DFT results

Calculations on rhombohedral Tb₇MnI₁₂ (terbium manganese iodide) [#148] with r²SCAN+rVV10 yield a formation energy of -1.35 eV per atom. Calculations on GaNbO4 [P2/c] with HSEsol yield a calculated least direct gap of 4.94 eV and a density of 6.08 g/cm³. Calculations on orthorhombic MnNbSbO₆ [#65] with r²SCAN+U yield a largest atomic moment of 4.18 μB, a magnetisation of 0.00 T and a lead of parallel spins over the best other order of -6 meV per magnetic atom. With r²SCAN, we obtain for hexagonal intermetallic TiMoPd₆ [#194] a volume of 14.9 Å³ per atom. Calculations on La3Ag3Sb4 [I-43d] with r²SCAN+rVV10 yield a volume of 26.3 Å³ per atom. Calculations on Zr2Ti3Sb4Te [P-3m1] with r²SCAN yield a net magnetic moment of 0.00 μB per atom. Calculations on CaCu5-type ThNi₅ (compare: unasked) with PBEsol yield a band gap in PBEsol of 0.00 eV. Measurements on ThNi5 (P6/mmm) find a band gap of 0 eV (Haucke compound, a metal, no gap). Calculations on rhombohedral ZnAuGaO₃ (zinc gold gallium oxide) [#160] with r²SCAN yield a formation energy of -1.41 eV per atom. With r²SCAN+rVV10, we obtain for rhombohedral Mn₂O₃ (manganese oxide) [#148] a volume of 9.9 Å³ per atom. In experiments on Mn2O3 (Ia-3), the volume is 10.45 Å³/atom (diffraction). With r²SCAN+U, we obtain for trigonal NaMnOF [#156] a volume of 13.2 Å³ per atom. With HSE06, we obtain for BaMnF4 [Cmc21] a narrowing of the HSE06 gap on aligning the spins of 0.86 eV and a HSE06 gap with parallel spins of 4.40 eV. Calculations on Hf9Se [P-6m2] (compare: mixture) with LDA yield a volume in LDA of 20.54 Å³ per atom and a formation energy in LDA of -0.221 eV per atom.